DFT results

Compound & Space group & System & measured & Theory & Remark & Result \\
\hline
Ta2Zr2C3Si & R3m & - & - & LDA & - & density ρ 9.646 g/cm^3; mean nearest-neighbor separation 2.281 Å; lattice constant a 3.209 Å; c 35.24 Å; average distance from the Zr site to its first coordination shell 2.287 Å \\
Cs6OI4 & R-3c & - & - & SCAN & - & calculated bandgap 2.2 eV \\
Cd3Zn3C2S2 & Cmm2 & - & - & LDA & doubtful: it includes the strain energy of another functional's geometry & enthalpy of formation 0.4 eV per atom \\
TiMoPt4 & F-43m & - & - & EAM (force field) & - & incompressibility 202 GPa \\
spinel zirconium(IV) nitride & - & - & Zr3N4 (cubic (c-Zr3N4), I-43d): band gap = 1.6 eV & LDA & doubtful & calculated bandgap 0.4 eV \\
Ag3Sn & P-6m2 & - & Ag3Sn (Pmmn): volume = 18.49 Å³/atom (diffraction) & PBE & - & V/N 20 Å^3/atom \\
beta-silicon nitride & P6_3/m & at 10 GPa & Si3N4 (P63/m) at ambient pressure: volume = 10.42 Å³/atom (diffraction) & GFN1-xTB (tight binding) & - & V/N 11 Å^3/atom \\
HfO2 & P42/nmc & at 2 GPa & HfO2 (amorphous) at ambient pressure: band gap = 5.7 eV (electron energy loss spectroscopy) & GW (G0W0 from LDA) & - & calculated bandgap 6.4 eV \\
Co4Pd3Ni & Amm2 & -3% biaxial strain in the (001) plane & - & EAM (force field) & - & E_strained − E_unstrained 16.44 meV atom⁻¹; average in-plane stress (tensile positive) -6.689 GPa \\
CoCrCl6 & - & free-standing 2D crystal, +4% uniaxial strain along a shortest lattice vector & - & PBEsol & - & CBM depth below vacuum 5.4 eV \\
cubic germanium monotelluride & - & - & volume = 27.27 Å³/atom (diffraction) & WC & - & V/N 26 Å^3/atom \\
rock salt hafnium mononitride & - & -1% biaxial strain in the (001) plane & - & PET-OMat-S (machine-learned potential) & without LO-TO splitting & highest Γ-point phonon frequency 501 1/cm \\
Co2TiAl4 & Cm & -2.25% uniaxial strain along [001] & - & PBEsol & - & density of states within about 0.2 eV of the Fermi energy 0.703 states/eV per atom; E_strained − E_unstrained 2.644 meV atom⁻¹; uniaxial stress (tension positive) -2.240 GPa \\
In2GaAlO6 & P-6m2 & - & - & PBE & - & C33 274.5 GPa; C44 97.10 GPa; VRH Poisson's ratio 0.303; speed of sound (longitudinal, polycrystalline) 6.833 km s⁻¹; aggregate shear-wave velocity VS 3.635 km s⁻¹; elastic Debye temperature θD 533.6 K \\
RbBF4 & P4/mbm & - & RbBF4 (Pnma): volume = 15.61 Å³/atom (diffraction) & PBE & - & V/N 13 Å^3/atom \\
PbCdSe2 & R-3m & - & - & HSE06 & - & calculated bandgap 0.9 eV \\